Computed values

DFT (LDA) predicts that a sheet of GeSSe (-2.4% uniaxial strain in its plane, at right angles to a shortest lattice vector) (remark: doubtful) has a work function of 5.47 eV.

MACE-MPA-0 (machine-learned potential) predicts that Pt$_{3}$IrGeSi$_{3}$ (space group Pm, No. 6) (remark: without LO-TO splitting) has a highest zone-center phonon frequency of 382 cm⁻¹.

DFT-PBE predicts that Zn$_{4}$Bi$_{2}$S (space group P4/mmm, No. 123) has a density of 6.665 g/cm³, a mean distance to the nearest neighbour of 2.783 Å, a lattice constant a of 5.651 Å, a lattice constant c of 5.552 Å and a mean distance from the Bi site to its 6 nearest neighbours of 2.809 Å.

revPBE+D3(BJ) gives Bi4PO4I (space group C2/m) a theoretical band gap of 0.30 eV.

DFT-PBEsol gives HfMoO$_{5}$ (space group Pmn2$_{1}$, No. 31) a volume of 14.1 Å³ per atom.

DFT-r2SCAN predicts that a sheet of SrSiCS (remark: doubtful) has a work function of 5.16 eV.

DFT (LDA) gives In$_{3}$Al$_{2}$P$_{5}$ (space group R3m, No. 160) (biaxially strained by -1.2% in the (0001) plane) a hole mass (harmonic mean over directions) of 0.226 m_e.

GLLB-SC gives Sn$_{4}$S$_{5}$Se$_{3}$ (space group R3m, No. 160) (uniaxial ε_[1-100] = -2.25%, ε$_{⊥}$ = 0) a theoretical smallest direct gap of 1.260 eV. Measurements on unstrained SnS1.25Se0.75 (alloy, P-3m1) find an optical gap of 1.71 eV (300 K, piezoreflectance).

PBEsol+D3(BJ) gives InS (space group P6$_{3}$mc, No. 186) a theoretical band gap of 0.00 eV. Experiment gives InS (orthorhombic, Pnnm) a band gap of 1.9 eV.

r2SCAN0 predicts that cristobalite-type BPO$_{4}$ (space group I-4, No. 82) has a theoretical band gap of 10.56 eV.

DFT (LDA) gives tetradymite-type Sb$_{2}$SeTe$_{2}$ (uniaxially strained by +1.2% along [0001]) a lowest optical phonon at the zone centre (negative if imaginary) of 49.59 cm⁻¹.

DFT-PBEsol gives Cd$_{4}$S$_{3}$Te (space group P3m1, No. 156) (biaxially strained by -3.6% in the (0001) plane) (remark: without LO-TO splitting) a highest zone-center phonon frequency of 305 cm⁻¹.

PBE+D3(BJ) predicts that ZrSnS$_{4}$ (space group P2/m, No. 10) (at p = 1.5 GPa) has a lowest optical phonon at the zone centre (negative if imaginary) of 44.97 cm⁻¹.

DFT-PBE gives In$_{3}$Ga$_{2}$Sb$_{4}$As (space group R3m, No. 160) a density of states within about 0.2 eV of the Fermi level of 0.075 states/eV per atom.

DFT-PBE gives MnFe$_{3}$Pd$_{2}$Co$_{2}$ (space group P4mm, No. 99) a density of states within about 0.2 eV of the Fermi level of 0.598 states/eV per atom, a spin polarisation near the Fermi level of -47.77 % and a largest spin moment on one atom of 3.513 μB.

GFN1-xTB (tight binding) predicts that GaAlAs$_{2}$ (space group P3m1, No. 156) (biaxially strained by +1.2% in the (0001) plane) has an energy relative to the unstrained cell of 2.679 meV/atom and a mean in-plane stress, positive in tension of 1.529 GPa.

PET-MAD-S 1.6 (machine-learned potential) predicts that InGa$_{4}$AsSb$_{4}$ (space group R3m, No. 160) (biaxially strained by +0.5% in the (11-20) plane) has a volume of 29.1 Å³ per atom.

DFT-PBEsol gives KHgAs$_{3}$O$_{6}$ (space group R3, No. 146) a shear modulus (Hill average) of 8.06 GPa, a Young's modulus (Hill average) of 22.11 GPa, an elastic constant C11 of 39.62 GPa, an elastic constant C12 of 26.19 GPa and an elastic constant C13 of 18.01 GPa.

DFT-PBEsol gives zinc-blende InSb (space group F-43m) a Vickers hardness (empirical estimate) of 3.066 GPa, a longitudinal speed of sound in a polycrystal of 3.515 km/s, a transverse speed of sound in a polycrystal of 1.892 km/s and an elastic Debye temperature of 192.9 K. In experiments on InSb (F-43m), the microindentation hardness is 225 kgf/mm², or 2.21 GPa (zinc blende, 20 g load, PMT-3 microhardness tester), the longitudinal speed of sound is 3.59 km/s (293 K), the transverse speed of sound is 1.91 km/s (293 K) and the Debye temperature is 208 K (zincblende, from elastic constants, referred to 0 K).

DFT-PBEsol predicts that chalcopyrite MgSiAs2 (space group I-42d) has a density of 3.591 g/cm³, a mean distance to the nearest neighbour of 2.425 Å, a lattice constant a of 5.936 Å, a lattice constant c of 10.62 Å and a mean distance from the Mg site to its 4 nearest neighbours of 2.618 Å. In the lab, it shows a = 5.908, c = 10.6 Å.

RPBE predicts that TiMoN$_{2}$ (space group P-3m1, No. 164) has an elastic Debye temperature of 816.9 K.

DFT-PBEsol gives FeOsBi$_{2}$I$_{2}$ (space group P2/m, No. 10) (biaxially strained by +1.5% in the (100) plane) a lattice constant a of 5.742 Å, a lattice constant b of 3.852 Å, a lattice constant c of 6.581 Å, a density of 10.50 g/cm³, a mean distance to the nearest neighbour of 2.618 Å and a shortest distance from Fe to its first shell of neighbours of 2.556 Å.

DFT-PBEsol gives Mg2LaNbO6 (space group Fm-3m) (remark: doubtful: the gap is so narrow that the bands may be inverted) a mean electron effective mass of 0.19 electron masses.

DFT-PBE predicts that SnGeTe$_{2}$ (space group Cm, No. 8) has a lowest optical phonon at the zone centre (negative if imaginary) of 68.01 cm⁻¹.